Computed values

Within DFT-PBE, As substituting for Si (site 5 of 5) in Sn2GeSi5 (R3m) (1 in 20) is found to have an a of 4.122 Å, a cell parameter along the c axis of 40.20 Å, an average distance from the dopant site to its 4 nearest neighbors of 2.608 Å and a per-atom volume change ΔV/V0 of 1.036 %.
An Al-on-Zn substitution (Al(Zn)) (next to 4 S) in tetragonal ordered ZnS₀.₅Se₀.₅ (P-4m2) (1 in every 16 substituted) was studied in DFT-r2SCAN, where its a equals 3.937 Å, its cell parameter along the c axis equals 11.04 Å, its average distance from the dopant site to its 4 nearest neighbors equals 2.297 Å and its per-atom volume change ΔV/V0 equals 1.431 %.
A Mg-on-Mn substitution (Mg(Mn)) in tetragonal NaMnAs (P4/nmm) (1 in every 8 substituted) was studied in DFT-PBE, where its a equals 4.149 Å, its cell parameter along the c axis equals 7.115 Å, its average distance from the dopant site to its 4 nearest neighbors equals 2.638 Å and its per-atom volume change ΔV/V0 equals 2.127 %.
A Ga-on-Zn substitution (Ga(Zn)) (site 1 of 2) in 4H-ZnS (P6₃mc) (Ga doping level: 6.25%) was studied in DFT-PBE, where its a equals 3.863 Å, its cell parameter along the c axis equals 12.63 Å, its average distance from the dopant site to its 4 nearest neighbors equals 2.456 Å and its per-atom volume change ΔV/V0 equals 1.219 %.
An O-on-N substitution (O(N)) (site 6 of 6) in orthorhombic Y₃Sc₂InN₆ (Pmm2) (O doping level: 16.7%) was studied in DFT-PBEsol, where its a equals 3.307 Å, its lattice constant b equals 4.737 Å, its cell parameter along the c axis equals 9.866 Å, its average distance from the dopant site to its 6 nearest neighbors equals 2.362 Å and its per-atom volume change ΔV/V0 equals -1.070 %.
WIr3O8 (Immm) was studied in DFT-PBE, where its a equals 6.329 Å, its lattice constant b equals 6.481 Å and its cell parameter along the c axis equals 6.553 Å.
orthorhombic PtPdGeSi (Pmn2₁) was studied in DFT-r2SCAN, where its a equals 3.589 Å, its lattice constant b equals 5.724 Å, its cell parameter along the c axis equals 6.092 Å, its mass density equals 10.67 g/cc, its average nearest-neighbour interatomic distance equals 2.449 Å and its minimum interatomic distance equals 2.421 Å.
Within DFT-PBE, CuAu-ordered In₀.₅Ga₀.₅Sb is found to have an a of 4.544 Å and a cell parameter along the c axis of 6.435 Å.
tetragonal NdRh₂Si₂ (I4/mmm) was studied in DFT-PBEsol, where its a equals 4.058 Å and its cell parameter along the c axis equals 10.09 Å. Experimentally, it has a = 4.049, c = 10.12 Å (diffraction).
Within PBE+D3(BJ), tetradymite-type Sb₂SeTe₂ is found to have an a of 4.189 Å, a cell parameter along the c axis of 29.29 Å, a mass density of 6.466 g/cc, an average nearest-neighbour interatomic distance of 2.987 Å and an avg. interlayer spacing of 9.761 Å. Experimentally, it has a = 4.188, c = 29.937 Å (tetradymite type).
Cl substituting for Te in SnPbSTe (R3m) (14.3% Cl) was studied in DFT-PBE, where its a equals 4.396 Å, its cell parameter along the c axis equals 21.67 Å, its average distance from the dopant site to its 6 nearest neighbors equals 3.272 Å and its per-atom volume change ΔV/V0 equals 0.527 %.
Within DFT-PBE, rock-salt ZrC (Fm-3m) is found to have an a of 4.709 Å, a mass density of 6.565 g/cc, an average nearest-neighbour interatomic distance of 2.355 Å and a minimum interatomic distance of 2.355 Å. In experiments on it, a = 4.696 Å (cubic, 298 K) and the density is 6.7 g/cm³ (theoretical density).
Within DFT-PBEsol, ZrRuO4 (I41md) is found to have an a of 6.731 Å, a cell parameter along the c axis of 6.101 Å, a mass density of 6.159 g/cc, an average nearest-neighbour interatomic distance of 1.982 Å and an average nearest-neighbor distance around Ru (CN = 6) of 1.985 Å.
Within DFT-PBE, an Al-on-Si substitution (Al(Si)) in cubic Co₃NiSi₈ (Pm-3m) (1 in every 16 substituted) is found to have an a of 5.385 Å, an average distance from the dopant site to its 4 nearest neighbors of 2.381 Å and a per-atom volume change ΔV/V0 of 0.941 %.
1T-PtSe₂ was studied in PBE+D3(BJ), where its a equals 3.771 Å, its cell parameter along the c axis equals 4.806 Å, its mass density equals 9.904 g/cc, its average nearest-neighbour interatomic distance equals 2.527 Å and its avg. interlayer spacing equals 4.806 Å. As measured, it has a = 3.72, c = 5.06 Å (CdI2 type (C6)) and a density of 9.53 g/cm³.
A Hf-on-Sb substitution (Hf(Sb)) in trigonal BaSb₂O₆ (P-31m) (1 in every 6 substituted) was studied in DFT-PBEsol, where its a equals 5.393 Å, its cell parameter along the c axis equals 5.711 Å, its average distance from the dopant site to its 6 nearest neighbors equals 2.072 Å and its per-atom volume change ΔV/V0 equals 0.629 %.